BaVBiO6 (P312)
functional: PBEsol+U
calculated smallest direct gap: 1.269 eV

MgAuZn (Imma)
functional: PBEsol
bulk modulus: 102 GPa

SnSe (R-3m)
functional: rVV10
volume: 30 Å³/atom
lab value: SnSe (Fm-3m): volume 27.27 Å³/atom (diffraction)

Ca4NiPt3Ga2 (Cm)
functional: PBEsol
volume: 20 Å³/atom

SrCa2LiN (P4/mmm)
functional: PET-OMAD-S (machine-learned potential)
elastic constant C44: 18.53 GPa
Poisson's ratio (Hill average): 0.244
longitudinal speed of sound in a polycrystal: 5.272 km/s
transverse speed of sound in a polycrystal: 3.067 km/s
elastic Debye temperature: 343.2 K

GaAl4AsSb4 (R3m), +1.5% biaxial strain in the (0001) plane
functional: PET-MAD-S 1.6 (machine-learned potential)
remark: without LO-TO splitting
top optical phonon: 354 cm-1

ZrPdAuZn (F-43m)
functional: MACE-MPA-0 (machine-learned potential)
shear modulus (Hill average): 14.77 GPa
Young's modulus (Hill average): 42.61 GPa
Poisson's ratio (Hill average): 0.442
longitudinal speed of sound in a polycrystal: 3.617 km/s
transverse speed of sound in a polycrystal: 1.164 km/s
elastic Debye temperature: 151.9 K

Sr2Au3Ge (R-3m), -0.75% biaxial strain in the (0001) plane
functional: r²SCAN
volume: 22 Å³/atom